DFT results

r2SCAN predicts that trigonal Cs3ScV2O8 (P-3m1, trigonal) has a total (electronic + ionic) dielectric constant of 13.

r2SCAN predicts that tetragonal CaOs2As2 (I4/mmm, tetragonal) has a density of 10.36 g/cm^3, an E_hull (compound itself excluded from the hull) of 232 meV atom⁻¹, a cohesive energy of 5.18 eV per atom and an electronic DOS g(EF) of 0.28 per eV per atom.

r2SCAN predicts that tetragonal KBiTi2O6 (I4mm, tetragonal) has a formation enthalpy of -2.7 eV per atom.

r2SCAN predicts that hexagonal La2Ga2I (P-6m2, hexagonal) has a total magnetic moment per atom of 0.0 μ_B/atom.

r2SCAN gives tetragonal Sr2Ti2O5 (P4/mmm, tetragonal) an optical transmission window width above the lowest-energy plasmon of 1.74 eV, a hyperbolic window width ΔE of 1.06 eV, a CIELAB chroma of 25, a L* value of 50, a CIE a* of 15 and a color coordinate b* of 21.

As measured, ScAl2 (Fd-3m) has a band gap of 0 eV (C15 (Cu2Mg type), a metal, no gap). PBEsol predicts that cubic Laves phase ScAl2 has a theoretical band gap of 0.0 eV.

r2SCAN+rVV10 gives hexagonal Ca2La3Ge3 (P63/mcm, hexagonal) a majority-minus-minority spin polarisation of the current of 35 %, a Fermi velocity (RMS average) of 3.38 10⁵ m/s, a minimum directional plasma frequency of 1.17 eV, a resistivity–mean free path product of 116.9 10⁻¹⁶ Ω m², a resistivity × electron MFP, best axis of 112.4 10⁻¹⁶ Ω m² and a ρ × λ (worst-case axis) of 119.2 10⁻¹⁶ Ω m².

HSE06 predicts that K3Cu2AuAs2 (C2/m) has a theoretical direct gap Eg^dir of 1.71 eV.

r2SCAN predicts that orthorhombic SrPd2H3 (Immm, orthorhombic) has a volume per atom of 12 A^3/atom.

r2SCAN gives Zn3AlPS3 (R3m) a volume per atom of 20 A^3/atom.

r2SCAN predicts that cubic ZrB6 (Pm-3m, cubic) has a formation enthalpy of -0.1 eV per atom.

HSE06+D3 gives cubic NH4GaHBr3 (P213, cubic) a theoretical direct gap Eg^dir of 5.96 eV, a density of 2.71 g/cm^3 and an E_hull (compound itself excluded from the hull) of 19 meV atom⁻¹.

r2SCAN gives tetragonal TaReO6 (P4, tetragonal) a formation enthalpy of -2.3 eV per atom.

HSE06 gives CrSeI (F-43m) a theoretical direct gap Eg^dir of 1.83 eV.

r2SCAN+rVV10 predicts that cubic Rb2AgScCl6 (Fm-3m, cubic) has a total magnetic moment per atom of 0.0 μ_B/atom.

As measured, Tl4Ta2Se11 (P-1) has a volume of 28.08 Å³/atom (diffraction). r2SCAN+rVV10 gives triclinic Tl4Ta2Se11 (P-1, triclinic) a volume per atom of 28 A^3/atom.

r2SCAN+rVV10 gives orthorhombic indium oxyfluoride (InOF) (Pmn21, orthorhombic) a formation enthalpy of -2.3 eV per atom.

PBEsol, at 300 K with vibrations gives cubic LiRh2Sb (Fm-3m, cubic) a mean atomic volume at T = 300 K from the PBEsol functional with lattice vibrations of 14.38 A^3/atom.

r2SCAN+rVV10 gives triclinic YP12I3 (P-1, triclinic) a density of 3.40 g/cm^3, an E_hull (compound itself excluded from the hull) of 26 meV atom⁻¹ and a cohesive energy of 3.58 eV per atom.

G0W0 with spin-orbit coupling gives Au2SO4 (I41/a) a theoretical band gap of 3.6 eV.

PBEsol with the coupling to phonons gives rhombohedral germanium triphosphide (GeP3) (R-3m, rhombohedral) a linear specific heat coefficient of 3.15 mJ/(mol K²).

r2SCAN gives β-BaCu4S3 a density of 5.59 g/cm^3, an E_hull (compound itself excluded from the hull) of 14 meV atom⁻¹ and a cohesive energy of 4.09 eV per atom.

HSE06+D3 predicts that TlPb2Br5 (I4/mcm) has a theoretical direct gap Eg^dir of 3.83 eV, a density of 6.83 g/cm^3 and an E_hull (compound itself excluded from the hull) of -14 meV atom⁻¹.

an independent-particle absorption spectrum (r2SCAN+rVV10, shifted to HSE06's gap) predicts that cubic In2ZrCl6 (Fm-3m, cubic) (gap: HSE06, wavelength: 589, thickness: 500) has a theoretical absorption onset relative to the band gap of 0.50 eV, a polarization-dependent absorption edge shift of 0.00 eV, a linear absorption coefficient at a wavelength of 589 nm of 0.00 per μm, a maximum theoretical power conversion efficiency (PCE) of a solar absorber layer 500 nm thick of 0.0 % and an Abbe's number of 18.0.